Calculated properties

Fe₇Al₂ (P-3m1); PBEsol+DMFT; largest lasting magnetic moment of any d shell in the paramagnetic regime 2.293 μB; highest instantaneous on-site magnetic moment of the d electrons 2.593 μB
ordered Ta₃Te₁.₅S₀.₅ (Amm2), uniaxial strain ε = -3% along [010]; r²SCAN+D3(BJ); lowest optical-branch frequency at the BZ center (negative for an imaginary mode) 26.84 cm-1
MgCdZnO₃ (P3m1), external pressure of 10 GPa; WC; atomic volume 12 A^3/atom
ordered InSbSe₀.₅S₀.₅Te₂ (Cm); r²SCAN+D3(BJ) (remark: doubtful: the gap is so narrow that the bands may be inverted); electron band mass 0.24 m_e
BaAgZn₆ (P4/mmm); DFT-PBEsol; elastic modulus C11 97.96 GPa; elastic modulus C12 22.61 GPa; elastic modulus C13 51.08 GPa; elastic modulus C33 78.65 GPa; elastic modulus C44 -14.79 GPa
ordered NaBa₀.₅Sr₀.₅As (P-4m2); DFT-PBEsol; atomic volume 32 A^3/atom
ZnBr₃ (C2), using the CdBr₃ cell parameters; DFT-HSE06 (remark: doubtful: it relaxed to a cell whose proportions differ from the given one's by over 8%); theoretical band gap 3.6 eV
Ga₅N₃P₂ (R3m); PET-OMat-S (machine-learned potential); elastic modulus C44 54.29 GPa; Poisson's ratio (Voigt–Reuss–Hill average) 0.264; hardness (Vickers, empirical estimate) 9.065 GPa; longitudinal sound speed in the polycrystalline material 6.130 km s⁻¹; transverse elastic wave velocity in the polycrystal 3.473 km s⁻¹; θ_D^el 465.2 K
ReCoB₂ (Amm2); DFT-HSE06; near-Fermi-level density of states (DOS, window half-width ≈ 0.2 eV) 0.373 states/eV per atom; mean Fermi velocity ⟨v_F⟩ 4.080 10⁵ m/s; G_Hill 159.5 GPa; Hill-averaged Young's modulus 416.3 GPa; Poisson's ratio (Voigt–Reuss–Hill average) 0.305; longitudinal sound speed in the polycrystalline material 6.726 km s⁻¹
Zr₅Ag (P4/mmm); DFT-PBEsol; lowest optical-branch frequency at the BZ center (negative for an imaginary mode) 66.84 cm-1; basal-plane resistivity due to electron-phonon scattering at 300 K 61.62 μΩ·cm; ρ_ph(300 K) along c 101.4 μΩ·cm; λ 0.910; electron mean free path at 300 K 2.207 nm
Mo₂TaVC₂ (Cm); PET-OMat-S (machine-learned potential) (remark: without LO-TO splitting); ω_max(Γ) 713 cm-1
SrAlLaIn (P4mm); SCAN+rVV10 (remark: doubtful); mean Fermi velocity ⟨v_F⟩ 4.891 10⁵ m/s
Sr₂OTe (P4/nmm), using the Ba₂OTe cell parameters; GW (G0W0 from HSE06); theoretical min. direct gap 3.596 eV
Ru2CuAg (Pmmm), on the lattice of Ru2IrAg; DFT-PBEsol; near-Fermi-level density of states (DOS, window half-width ≈ 0.2 eV) 1.457 states/eV per atom; mean Fermi velocity ⟨v_F⟩ 2.678 10⁵ m/s
TaPd₃ (Pmmn); DFT-PBEsol; bulk modulus B_0 236 GPa
Sc₄As₃Te (Cmmm); DFT-PBEsol; near-Fermi-level density of states (DOS, window half-width ≈ 0.4 eV) 0.301 states/eV per atom; G_Hill 55.57 GPa; Hill-averaged Young's modulus 137.6 GPa; maximum phonon frequency at Γ (simulation cell) 278.5 cm-1; Poisson's ratio (Voigt–Reuss–Hill average) 0.238; longitudinal sound speed in the polycrystalline material 5.528 km s⁻¹
LaPdAl₄Ge₂ (R-3m); SevenNet-l3i5 (machine-learned potential); elastic modulus C44 23.08 GPa; Poisson's ratio (Voigt–Reuss–Hill average) 0.374; longitudinal sound speed in the polycrystalline material 4.943 km s⁻¹; transverse elastic wave velocity in the polycrystal 2.219 km s⁻¹; θ_D^el 270.9 K
Mg₂Ga₂Se₃Te₂ (P-3m1); rev-vdW-DF2; ρ_calc 4.788 g/cm³; average nearest-neighbor distance ⟨d_NN⟩ 2.548 angstrom; lattice parameter a 4.065 angstrom; c-axis length 16.48 angstrom; average Ga-site bond length (first coordination sphere) 2.346 angstrom
CdZn₂SeTe₂ (I-4m2); DFT-HSE06; lattice parameter a 4.331 angstrom; c-axis length 18.49 angstrom; ρ_calc 5.529 g/cm³; average nearest-neighbor distance ⟨d_NN⟩ 2.618 angstrom; average bond length from Cd to its 4 closest atoms 2.802 angstrom
Zr₂HgI₂Br₂ (C2/m); r²SCAN+rVV10 (remark: doubtful: it includes the strain energy of another functional's geometry); formation energy per atom -1.2 eV atom⁻¹
chalcopyrite AgAlTe₂, (110) in-plane biaxial strain of +0.8%; DFT-r2SCAN (remark: without LO-TO splitting); ω_max(Γ) 311 cm-1
Mg₃Zn₃S₂Se₄ (Cm); DFT-HSE06; electron band mass 0.19 m_e
ZrNbAl₄ (F-43m), (001) in-plane biaxial strain of +1%; DFT-HSE06 (remark: without LO-TO splitting); ω_max(Γ) 505 cm-1
GeSiC (Cm); DFT-HSE06; formation energy per atom 0.4 eV atom⁻¹
Rb₂K₂BeAsP (R3m); DFT-PBEsol; atomic volume 34 A^3/atom
ZnPbHgSnS4 (Pmm2); DFT-r2SCAN; atomic volume 23 A^3/atom
LiAuO2 (Cmcm); DFT-PBEsol (remark: without LO-TO splitting); ω_max(Γ) 601 cm-1
CsH (P6₃/mmc); RS-DDH; theoretical min. direct gap 4.357 eV; vs expt.: CsH (Fm-3m): band gap 4.4 eV (at zero pressure)
BaMgAlSn₂ (I-4m2), sheared by +0.75% between the [001] and [100] axes; HISS; theoretical band gap 0.0 eV
Cs₅H₃F₂ (C2/m), biaxially strained by +2.4% in the (001) plane, cell otherwise fixed; DFT (LDA); ΔE vs. the undeformed cell 4.735 meV/atom; average in-plane normal stress (+ tensile, − compressive) 1.141 GPa
V₂Au (C2/m), uniaxial strain ε = -1.6% along [001]; PET-OMat-S (machine-learned potential) (remark: without LO-TO splitting); ω_max(Γ) 282 cm-1
1T-SnSe2 (P-3m1); r²SCAN+D3(BJ) (remark: doubtful); lattice contribution to the c-axis thermal conductivity at 300 K 1.466 W m⁻¹ K⁻¹; vs expt.: thermal conductivity 0.9 W/(m K) (single crystal, along c, 300 K, laser flash)